| Compound | Space group | System | experiment | Functional | Remark | Result |
|---|---|---|---|---|---|---|
| Sn3Ge3Si6N16 | P1, triclinic | -0.75% isotropic strain within the (010) plane | - | r2SCAN meta-GGA | - | largest Ge–ligand distance in the first coordination shell 1.929 Å; ε⊥ (normal to the (010) plane) 0.616 % |
| Ge2ZrTiO6 | P4mm, tetragonal | - | - | DFT (PBE) | - | atomic volume 13.9 Å^3/atom |
| Hf3Zr2N5 | R-3m | +1% biaxial strain in the (0001) plane | - | DFT (PBE) | - | N(E) within ~0.2 eV of EF 0.333 states/eV per atom; E_strain 3.123 meV/atom; avg. in-plane stress (+ = tension) 4.199 GPa |
| CaS3 | Pmm2, orthorhombic | at 2 gigapascals | - | DFT (PBE) | - | average vF 13.23 10⁵ m/s |
| ordered Al0.75In0.25P | P-43m, cubic | P-43m ordered phase | - | MACE-MPA-0 (machine-learned potential) | - | atomic volume 22.1 Å^3/atom |
| CdPbTe2 | R3m, rhombohedral | - | - | DFT (PBE) | - | computed energy gap 0.91 eV |
| Mn3Fe4Co | C2/m | -1% uniaxial strain along [100] | - | MEAM (force field) | - | E_strain 0.623 meV/atom; uniaxial normal stress (compression negative) -1.662 GPa |
| ordered In0.25Al0.75As | P-43m, cubic | uniaxial strain ε = +2.25% along [001] | - | DFT (PBE) | doubtful | static dielectric constant κ 13.3 |
| AgCu2In | F-43m, cubic | at 4 gigapascals | - | r2SCAN meta-GGA | - | N(E) within ~0.2 eV of EF 0.252 states/eV per atom; average vF 13.52 10⁵ m/s |
| Al8P3As5 | Cm | Cm order with 54% unlike pairs | - | DFT (PBE) | - | total energy with respect to the Cm configuration with 46% unlike-atom pairs -1.540 meV/atom |
| Fe3TlS3 | P63/m | - | - | PET-OMat-S (machine-learned potential) | - | formation enthalpy -0.37 eV/atom |
| HfPtS2Se2 | Pm, monoclinic | sheared by +6.75% between the [010] and [100] axes | - | DFT (PBE) | - | computed minimum vertical band gap 0.658 eV |
| ordered Ge0.125Si0.875C | P3m1, trigonal | - | - | DFT (PBE) | - | harmonic mean of the directional hole effective masses 0.617 mₑ; modulus of rigidity (Hill average) 180.6 GPa; Hill-averaged Young's modulus 420.0 GPa; c11 473.8 GPa; c12 101.3 GPa |
| MgZn2Se3 | Immm, orthorhombic | - | - | DFT (PBEsol) | - | atomic volume 19.0 Å^3/atom |
| TiSi | Cmmm, orthorhombic | - | - | DFT-LDA | - | atomic volume 13.8 Å^3/atom |
| TiNbAlC | P-6m2, hexagonal | uniaxial strain ε = +3% along [0001] | - | PET-MAD-S 1.6 (machine-learned potential) | - | minimum optical phonon frequency ω_min at the Γ point (imaginary modes negative) 85.84 cm⁻¹ |
| Cd2ZnSe3 | P3m1 | -0.75% biaxial strain in the (11-20) plane | - | PET-OMAD-S (machine-learned potential) | - | atomic volume 26.0 Å^3/atom |
| ordered Sc0.5Al0.5N | P4/mmm, tetragonal | -1% isotropic strain within the (110) plane | - | DFT-LDA | doubtful | relative permittivity εr (electronic contribution, averaged over directions) 9.919 |
| ZrTaGe2 | Pmm2, orthorhombic | uniaxial strain ε = -2.4% along [010] | - | DFT (PBE) | - | N(E) within ~0.2 eV of EF 0.565 states/eV per atom; E_strain 6.057 meV/atom; uniaxial normal stress (compression negative) -4.255 GPa |
| Ba2In2O5 | Pmm2, orthorhombic | - | - | MACE-MPA-0 (machine-learned potential) | - | formation enthalpy -2.13 eV/atom |
| Cd6S3SeTe2 | P3m1 | - | - | PET-OMAD-S (machine-learned potential) | - | c44 13.29 GPa; Voigt-Reuss-Hill Poisson ratio ν_VRH 0.365; longitudinal sound speed in the polycrystalline material 3.595 km s⁻¹; isotropic aggregate VS 1.658 km s⁻¹; ΘD (elastic) 182.6 K |
| Mg3Ni3As4 | P-43m, cubic | - | - | PW91 | doubtful: it includes the strain energy of another functional's geometry | formation enthalpy -0.29 eV/atom |
| YAl2 | Fd-3m, cubic | - | - | AM05 | - | N(E) within ~0.2 eV of EF 0.594 states/eV per atom |
| ordered Hf0.5Zr0.5C | P4/mmm, tetragonal | uniaxial strain ε = -4.5% along [100] | - | DFT-LDA | - | N(E) within ~0.2 eV of EF 0.139 states/eV per atom; E_strain 36.55 meV/atom; uniaxial normal stress (compression negative) -21.15 GPa |
| PdTe2 | P-3m1 | +3.38% shear strain between [1-100] and [0001] | unstrained PdTe2 (P-3m1): band gap 0 eV (a metal, no gap) | TPSS | - | computed energy gap 0.00 eV |
| CuBi | P63/mmc, hexagonal | uniaxial strain ε = +2.4% along [1-100] | - | PET-MAD-S 1.6 (machine-learned potential) | - | E_strain 2.731 meV/atom; uniaxial normal stress (compression negative) 1.706 GPa |
| Ba3ZrTi2O9 | Pmm2 | - | - | HSE06 hybrid DFT | - | computed energy gap 3.60 eV |
| BaCaZr2O6 | Fm-3m, cubic | - | - | MACE-MPA-0+D3(BJ) (machine-learned potential) | without LO-TO splitting | highest-frequency Γ mode without LO–TO splitting 818 cm⁻¹ |
| ordered InSe0.5S0.5 | R3m, rhombohedral | uniaxial strain ε = -0.75% along [0001] | - | PBE+D3(BJ) | - | computed minimum vertical band gap 0.423 eV |
| 1T-SnSe2 | P-3m1 | -1% uniaxial strain along [1-100] | unstrained SnSe2 (P-3m1): band gap 1.02 eV | revTPSS | - | computed energy gap 0.34 eV |
| SnGeSi2O8 | P2/m, monoclinic | -1.2% isotropic strain within the (001) plane | - | DFT (PBE) | - | unit-cell parameter a 4.387 Å; lattice constant b 2.857 Å; cell length c 9.043 Å; ρ 5.501 g cm⁻³; mean distance to the closest neighbouring atom 1.839 Å; shortest Ge nearest-neighbour distance 1.893 Å |
| MgCd3Zn2O6 | P3m1, trigonal | - | - | DFT (PBE) | - | unit-cell parameter a 3.444 Å; cell length c 16.94 Å; ρ 5.613 g cm⁻³; mean distance to the closest neighbouring atom 2.057 Å |